## SnIn4Ag5 in Cm, +1% biaxial strain in the (010) plane
r2SCAN+D3(BJ) results
density of states within about 0.2 eV of the Fermi level: 0.316 states/eV per atom

## AlZrCSi in R3m
DFT-PBE results
volume: 14.7 Å³/atom

## LiSb2GaSe5 in P3m1
optB88-vdW results
density of states within about 0.2 eV of the Fermi level: 0.202 states/eV per atom

## V3ZrSi4 in Pm, on the lattice of ZrTi3Si4
revTPSS results
theoretical band gap: 0.00 eV

## ZrHfTe2Se2, free-standing 2D crystal, +1.6% biaxial strain in its plane
DFT-PBE results
mean in-plane stress, positive in tension: 0.836 N/m

## InAlYScO6 in R3
SevenNet-0 (machine-learned potential) results
remark: without LO-TO splitting
highest zone-center phonon frequency: 615 cm-1

## NbMoS4 in P-6m2, -1.2% biaxial strain in the (0001) plane
PBE+D3(BJ) results
lattice constant a: 3.187 Å
lattice constant c: 12.00 Å
density: 4.987 g/cm³
mean distance to the nearest neighbour: 2.425 Å
shortest distance from S to its first shell of neighbours: 2.406 Å
longest distance from S to its first shell of neighbours: 2.444 Å

## NiAl2 in P-3m1
MEAM (force field) results
lowest optical phonon at the zone centre (negative if imaginary): 205.0 cm⁻¹

## RbLaTa2O7 in P4/mmm
DFT-PBEsol results
formation energy: -3.02 eV/atom

## Mn3Li2AsO8 in C2/m
DFT-r2SCAN results
largest spin moment on one atom: 3.740 μB

## SiGe7 in Pmm2
PET-MAD-S 1.6 (machine-learned potential) results
volume: 22.6 Å³/atom

## B2 ZnAu
WC results
volume: 15.3 Å³/atom
observed: volume = 15.48 Å³/atom (diffraction)

## ZrTiN2 in P4/mmm, at 4 GPa
DFT-PBE results
change in volume: -1.506 %

## SnO in Pmn21
PET-OMAD-S+D3(BJ) (machine-learned potential) results
remark: doubtful: it relaxed to a cell whose proportions differ from the given one's by over 8%
volume: 16.5 Å³/atom
observed: SnO (P4/nmm): volume = 17.46 Å³/atom (diffraction)

## Cu2AuCl3 in P-3m1
DFT-PBEsol results
remark: doubtful
density of states within about 0.2 eV of the Fermi level: 0.203 states/eV per atom

## diamond-cubic Ge in Fd-3m
SevenNet-0 (machine-learned potential) results
remark: without LO-TO splitting
highest zone-center phonon frequency: 200 cm-1
observed: highest zone-centre phonon = 301 cm⁻¹ (Raman spectroscopy)

## BaSrTi2O6 in R3m, +1% biaxial strain in the (0001) plane
PET-OMat-S+D3(BJ) (machine-learned potential) results
energy relative to the unstrained cell: 2.531 meV/atom
mean in-plane stress, positive in tension: 3.121 GPa

## hexagonal MgCsCl3, +1.5% uniaxial strain along [0001]
DFT-PBE results
mean transverse strain: -0.165 %

## ZnCdS2 in P3m1, -3.6% uniaxial strain along [1-100], other dimensions held
PBE+D3(BJ) results
energy relative to the unstrained cell: 8.213 meV/atom
uniaxial stress, positive in tension: -3.237 GPa

## ScTaO4 in Cmc21
SevenNet-0 (machine-learned potential) results
volume: 13.1 Å³/atom

## Ruddlesden–Popper FeSr2O3F, +0.5% biaxial strain in the (001) plane
DFT-r2SCAN results
remark: doubtful
density of states within about 0.4 eV of the Fermi level: 0.114 states/eV per atom
spin polarisation near the Fermi level: -43.03 %

## Ga2InScO6 in R3
mBJ results
remark: doubtful
hole mass (harmonic mean over directions): 2.286 m_e

## w-BN in P63mc
PBEsol+D3(BJ) results
volume: 5.9 Å³/atom
observed: BN (F-43m): volume = 5.91 Å³/atom (diffraction)

## SnGe3 in P6_3mc, -1.5% uniaxial strain along [0001]
DFT-r2SCAN results
mean transverse strain: 0.259 %